Simulation summary

PBE+D3(BJ) run on Sn3PbO4, neutral Sn vacancy (site 1 of 2) in a sheet, supercell of 32 atoms finished: calculated width of the largest electronic gap close to EF = 2.193 eV, calculated highest occupied to lowest unoccupied eigenvalue gap = 0.391 eV
PBE run on SnGeSiN4 (P21/m), B substituting for Ge, 16.7% B (remark: doubtful: the moment doesn't fit the electron count, so bands are partly filled on this k-mesh) finished: calculated width of the largest electronic gap close to EF = 1.452 eV, calculated highest occupied to lowest unoccupied eigenvalue gap = 0.000 eV
HSE06@PBE run on PbFCl-type SrFCl, substitutional O impurity at the F site, with 25% oxygen finished: calculated width of the largest electronic gap close to EF = 4.383 eV, calculated highest occupied to lowest unoccupied eigenvalue gap = 2.620 eV, net magnetic moment of the simulation cell (spin only) = 1 μB, largest atomic spin magnetic moment = 0.445 μB
PBEsol run on cuprite dicopper oxide, substitutional N impurity at the O site, with 25% nitrogen finished: calculated width of the largest electronic gap close to EF = 0.670 eV, calculated highest occupied to lowest unoccupied eigenvalue gap = 0.000 eV; vs experimental value: undoped Cu2O (cuprite, Pn-3m): band gap 2.1 eV
WC run on InAlN2 (#166), neutral antisite In on the Al sublattice, supercell of 28 atoms finished: calculated width of the largest electronic gap close to EF = 1.816 eV, calculated highest occupied to lowest unoccupied eigenvalue gap = 1.816 eV; vs experimental value: Al0.5In0.5N (alloy, wurtzite, P63mc): optical gap 2.56 eV (film, sputtered on sapphire, degenerate n-type 10^20-10^21 cm-3, Burstein-Moss shifted)
PBEsol run on Ga5AlN6 (P3m1), P substituting for N (site 5 of 6), 1 in 24 finished: calculated width of the largest electronic gap close to EF = 1.386 eV, calculated highest occupied to lowest unoccupied eigenvalue gap = 1.386 eV
LDA run on FeOCl-type hafnium chloronitride finished: calculated width of the largest electronic gap close to EF = 1.984 eV, calculated highest occupied to lowest unoccupied eigenvalue gap = 1.984 eV; vs experimental value: HfNCl (β, R-3m): band gap 3.5 eV (indirect, approximate)
HSE06@PBE run on SnGe2SeTe2 (#156) finished: calculated width of the largest electronic gap close to EF = 0.775 eV, calculated highest occupied to lowest unoccupied eigenvalue gap = 0.775 eV
PBEsol run on Mg2Cd2STe3 (#25) finished: calculated width of the largest electronic gap close to EF = 1.051 eV, calculated highest occupied to lowest unoccupied eigenvalue gap = 1.051 eV
HSE06 run on platinum diiodide (#2), substitutional Au impurity at the Pt site, substituted fraction x = 1/12 (remark: doubtful) finished: calculated width of the largest electronic gap close to EF = 0.529 eV, net magnetic moment of the simulation cell (spin only) = 1 μB
PBE run on Ba2TiSnO6 (#25), substitutional vanadium impurity at the Ti site, substituted fraction x = 1/4 finished: calculated width of the largest electronic gap close to EF = 1.620 eV, calculated highest occupied to lowest unoccupied eigenvalue gap = 0.035 eV
PBEsol run on Rb4GaVF12 (#164), neutral F vacancy (1-fold site), supercell of 36 atoms (remark: doubtful: the moment doesn't fit the electron count, so bands are partly filled on this k-mesh) finished: calculated width of the largest electronic gap close to EF = 1.502 eV, calculated highest occupied to lowest unoccupied eigenvalue gap = 0.000 eV
HSE06@PBE run on Sb2SeTe2 (#1), neutral Te vacancy (site 2 of 4), supercell of 30 atoms finished: calculated width of the largest electronic gap close to EF = 0.534 eV, calculated highest occupied to lowest unoccupied eigenvalue gap = 0.534 eV; vs experimental value: undoped Sb2SeTe2 (alloy, R-3m): band gap 0.42 eV (98 K, FTIR)
PBE run on CuZn2GaS4 (#121), substitutional Ag impurity at the Zn site, substituted fraction x = 1/8 finished: calculated width of the largest electronic gap close to EF = 1.292 eV, calculated highest occupied to lowest unoccupied eigenvalue gap = 0.000 eV
HSE06 run on HfZr2TiO8 (#8) finished: calculated width of the largest electronic gap close to EF = 4.476 eV, calculated highest occupied to lowest unoccupied eigenvalue gap = 4.476 eV
HSE06 run on Mg3CdS4 (#160), substitutional In impurity at the Cd site, -1.5% biaxial strain in the (111) plane, 1/4 doping finished: calculated width of the largest electronic gap close to EF = 2.807 eV, calculated highest occupied to lowest unoccupied eigenvalue gap = 0.245 eV, largest atomic spin magnetic moment = 0.302 μB